Within r²SCAN+D3(BJ), a two-dimensional crystal of WReS2Se2 (Cm) (2 layers) (remark: doubtful) is found to have a vacuum work function of 4.20 eV. Within r²SCAN+D4, the (100) surface of InAl5As6 (C2) (6.1 Å film) is found to have a theoretical min. direct gap of 0.811 eV. When bulk Ir (Fm-3m) is measured, the band gap is 0 eV (a metal, no gap). Within HSE, the (0001) surface of Ir (iridium) (P63/mmc) (11.1 Å film) is found to have a theoretical energy band gap of 0.00 eV. Within GGA-PBEsol, the (110) surface of MnCu2Ga (Fm-3m) (8.3 Å film) is found to have a magnetic moment of 0.96 Bohr magnetons per atom. Within r²SCAN+rVV10, a two-dimensional crystal of PtSSe (P-3m1) (1 layer) (remark: doubtful) is found to have an ionisation energy of 5.93 eV. Within GGA-PBEsol, the point defect Se_S (next to 2 La and 4 Y) in lanthanum yttrium sulfide (La3Y5S8) (R-3m) (1 in 16) is found to have a substitution energy E_sub of 0.57 eV. The (11-20) surface of cesium lithium iridium bromide (Cs2LiIrBr6) (P-3m1) (14.9 Å film) was studied in rSCAN (remark: doubtful: it includes the strain energy of another functional's geometry), where its surface formation energy equals 0.16 J m⁻². Within HSE, the (010) surface of intermetallic BaIn2Ga (Amm2) (5.0 Å film) (remark: doubtful: it includes the strain energy of another functional's geometry) is found to have a surface formation energy of 0.51 J m⁻². The (0001) surface of CoNi2 (P-3m1) (18.0 Å film) was studied in GGA-PBEsol, where its average nearest-neighbour interatomic distance equals 2.437 Å, its distance between the top and bottom atomic planes of the slab equals 15.99 Å and its shortest interatomic contact equals 2.424 Å. The point defect Mn_Nb in NbS (niobium monosulfide) (P-3m1) (1 in 18) was studied in GGA-PBEsol, where its cell length a equals 3.252 Å, its unit cell dimension c equals 6.579 Å, its average bond length at the dopant site (6 nearest neighbors) equals 2.450 Å and its change in average atomic volume equals -0.243 %. Within GGA-PBEsol, the (100) surface of Ga4AlN3P2 (C2) (15.4 Å film) is found to have a surface formation energy of 1.99 J m⁻². Within r²SCAN, the point defect V_Se (q = 0) (6-fold site) in a sheet of indium selenide (In3Se4) (28-atom cell, In-rich) is found to have an E_form of 1.02 eV. Experiment gives TaCo2 (Fd-3m) a volume of 12.59 Å³/atom (diffraction). intermetallic TaCo2 (Cmcm) was studied in r²SCAN (remark: doubtful), where its volume per atom equals 12.8 Å³/atom. UCoP2 (P4/nmm) was studied in GGA-PBEsol, where its magnetic moment equals 0.31 Bohr magnetons per atom. Within GGA-PBEsol, the (11-20) surface of magnesium cadmium mercury telluride (MgCd2Hg2Te5) (R3m) (6.9 Å film) is found to have an ionisation energy of 5.16 eV. NaCu4Se2S2 (P3m1) was studied in AM05, where its DOS near EF (about ±0.4 eV) equals 0.279 states/eV per atom. Within r²SCAN, the point defect V_Sn (q = 0) in lead tin selenide (Pb3SnSe4) (P-1) (32-atom cell) is found to have a mean outward displacement of first-shell atoms from the defect site of 0.110 Å and a maximum host-atom displacement Δr_max of 0.160 Å. The (110) surface of intermetallic AgInSn (F-43m) (4.7 Å film) was studied in HSE (remark: doubtful: it includes the strain energy of another functional's geometry), where its surface formation energy equals 0.52 J m⁻². Cd substituting for Ta in 2H-TaS2 (P63/mmc) (1 in 8) was studied in rVV10, where its DOS near EF (about ±0.4 eV) equals 0.582 states/eV per atom. A neutral Ge vacancy in Li2CaGe (Fm-3m) (64-atom cell, from the pure elements) was studied in vdW-DF-cx (remark: doubtful: it includes the strain energy of another functional's geometry), where its E_form equals 4.36 eV. The point defect V_Ag (q = 0) (site 3 of 3) in intermetallic Sr2Ag4ZnSn3 (P-4m2) (30-atom cell) was studied in optB88-vdW, where its DOS near EF (about ±0.4 eV) equals 0.467 states/eV per atom. Within GGA-PBEsol, the (100) surface of barium tin oxide (BaSn2O3) (Imma) (9.2 Å film) is found to have an electron affinity of 3.41 eV. The (100) surface of Ti2Pt2In (P4/mbm) (3.7 Å film) was studied in r²SCAN+SOC, where its DOS near EF (about ±0.2 eV) equals 1.413 states/eV per atom. A (100) film of Ta8Pd (about 10 Å thick, with Ti for the outermost Ta) was studied in GGA-PBEsol, where its average nearest-neighbour interatomic distance equals 2.741 Å, its thickness t measured between outermost atomic centres equals 7.783 Å and its nearest-neighbour separation between a substitutional atom and the host film equals 2.683 Å. The (100) surface of intermetallic ScV2 (I4/mmm) (7.9 Å film) was studied in HSE (remark: doubtful: it includes the strain energy of another functional's geometry), where its surface formation energy equals 2.19 J m⁻². The point defect Ga_Ca (q = 0) (next to 12 Ag and 4 Ca) in intermetallic Ca3Ag8Ga (Cm) (36-atom cell, from the pure elements) was studied in LDA (remark: doubtful: it includes the strain energy of another functional's geometry), where its E_form equals 1.37 eV. Within BLYP, Ta2Si (ditantalum silicide) (Pnma) is found to have a DOS near EF (about ±0.4 eV) of 0.368 states/eV per atom. Within r²SCAN, the (100) surface of intermetallic Ca2Pd2Au3 (C2/m) (13.4 Å film) is found to have a DOS near EF (about ±0.2 eV) of 0.339 states/eV per atom. Within GGA-PBEsol, the point defect Zr_Mo (q = 0) (6-fold site) in zirconium molybdenum nitride (ZrMoN2) (P31m) (36-atom cell) is found to have a theoretical electronic gap between occupied and empty levels of 0.000 eV. Within PBEsol+DMFT, the (100) surface of FeCoPt (I4mm) (5.3 Å film) is found to have a largest long-lived d-shell local moment in the paramagnetic state of 2.748 μB and a highest instantaneous on-site magnetic moment of the d electrons of 2.915 μB. Within GGA-PBEsol, the (100) surface of intermetallic Mn3Ni (I4/mmm) (7.0 Å film) (remark: doubtful) is found to have a surface formation energy of 3.32 J m⁻². The (110) surface of TiWB2 (Amm2) (5.5 Å film) was studied in GGA-PBEsol, where its average nearest-neighbour interatomic distance equals 2.045 Å, its distance between the top and bottom atomic planes of the slab equals 4.396 Å and its shortest interatomic contact equals 1.788 Å.